DFT results

When MoWS4 (alloy, P63/mmc) is measured, the smallest direct gap is 1.92 eV (80 K, reflectance). MoWS₄ (Pmma) was studied in GW (G0W0@PBE), where its calculated smallest direct gap equals 1.857 eV.
Within GW (G0W0@PBE), TiSiO₄ (Cmmm) ((010) plane strained biaxially by -1.6%) is found to have a calculated smallest direct gap of 2.826 eV.
Within HSE06, AlGaN₂ (R-3m) is found to have a calculated smallest direct gap of 4.258 eV.
Within RPBE, GaInZn₃O₆ (R3m) (uniaxial strain ∥ [1-100]: +3.6%, transverse dimensions constant) is found to have a calculated smallest direct gap of 1.248 eV.
Within r2SCAN, SnMgO₂ (P4mm) is found to have a calculated smallest direct gap of 2.504 eV.
Pb₄SSeTe₂ (Pmm2) was studied in HSE06 (remark: doubtful: the step to a band edge, which was taken from another method's bands, may not hold here), where its calculated smallest direct gap equals 1.023 eV.
B3 MgS was studied in PBE, where its calculated smallest direct gap equals 3.490 eV.
As measured, MgSiO3 (enstatite, Pbca) has a band gap of 8.8 eV (300 K, normal-incidence specular reflectance). Within TASK, MgSiO₃ (Cm) is found to have a calculated smallest direct gap of 3.404 eV.
Within rSCAN, BaSnZr2O6 (Pmm2) is found to have a calculated smallest direct gap of 3.422 eV.
Ge₂Y₂O₅ (P-3m1) was studied in rev-vdW-DF2, where its calculated smallest direct gap equals 0.924 eV.
As measured, unstrained Ga2CdSe4 (I-4) has a smallest direct gap of 2.41 eV (direct, optical absorption). Within HSE06, defect chalcopyrite Ga₂CdSe₄ ((001) plane strained biaxially by +3%) is found to have a calculated smallest direct gap of 2.287 eV.
ZnCd₄MgTe₆ (Cm) ((001) plane strained biaxially by +1%) was studied in PBE, where its calculated smallest direct gap equals 0.807 eV.